LaPtSbO₆ (space group No. 149)
functional: B3LYP
calculated energy band gap: 4.49 eV

CdZnTe₂ (space group No. 115)
functional: HSEsol
calculated energy band gap: 1.59 eV

GeSi₄C₄Sn (space group No. 82)
functional: HSE06
calculated energy band gap: 1.74 eV

Sn₂Si₃ (space group No. 74)
functional: HSE06
calculated energy band gap: 0.32 eV

Cs₄CdSc₂Cl₁₂ (space group No. 166)
functional: rSCAN
calculated energy band gap: 4.13 eV

FeIr6Cu (space group P4/mmm)
functional: HSE06
calculated energy band gap: 0.00 eV

C40 chromium disilicide, (0001) biaxial strain, ε = +1.5%
functional: r2SCAN
calculated energy band gap: 0.54 eV
measured: unstrained CrSi2 (P6222): band gap = 0.3 eV (300 K)

LaTa₂Sn₂ (space group No. 139)
functional: r2SCAN
calculated energy band gap: 0.00 eV

metallic silver (space group No. 223)
functional: rVV10
calculated energy band gap: 0.00 eV
measured: Ag (phase not stated): band gap = 0 eV (a metal, no gap)

HfZr₂Ru₄Ge₂Si₂ (space group No. 71), at the lattice parameters of HfZr₂Ni₄Ge₂Si₂
functional: LDA
calculated energy band gap: 0.00 eV

palmierite-type Ba₃Nb₂O₈
functional: revTPSS
calculated energy band gap: 4.78 eV

Co₂Ag₂Rh₃ (space group No. 8), at the lattice parameters of Co₂Ag₂Cu₃
functional: HSEsol
calculated energy band gap: 0.00 eV

SiCl₂F₃I (space group No. 64)
functional: LDA
calculated energy band gap: 2.08 eV

Ba₂SiTeSe₃ (space group No. 11)
functional: HSE12
calculated energy band gap: 3.00 eV

Ge4SSe3 (space group Pm)
functional: LDA
calculated energy band gap: 0.86 eV
measured: GeS0.25Se0.75 (alloy, Pnma): band gap = 1.27 eV (nanostructure, diffuse reflectance)

lutetium tribromide (space group No. 176)
functional: MS0
calculated energy band gap: 3.92 eV

BaAu₂P₄ (space group No. 70), at a pressure of 2 GPa
functional: r2SCAN
calculated energy band gap: 0.48 eV

MnFe₂Co₄Pt₂ (space group No. 156)
functional: HISS
calculated energy band gap: 0.00 eV

Mn₈Sn (space group No. 139), +1% uniaxial strain parallel to [001]
functional: HSE06
calculated energy band gap: 0.00 eV

HfTiZr2O2 (space group P1)
functional: PBEsol
calculated energy band gap: 0.00 eV

ullmannite-type IrBiS, -3.6% uniaxial deformation along [001], cell otherwise fixed
functional: DD-r2SCANH
calculated energy band gap: 1.27 eV

C₄H₁₂Cl₂CoN₂₀ (space group No. 104), at a pressure of 4 GPa
functional: HSE06
calculated energy band gap: 4.19 eV

GaAlSb2 (space group P3m1)
functional: GW (G0W0@r2SCAN)
calculated energy band gap: 1.04 eV

IrCo₈ (space group No. 139)
functional: PBEsol
calculated energy band gap: 0.00 eV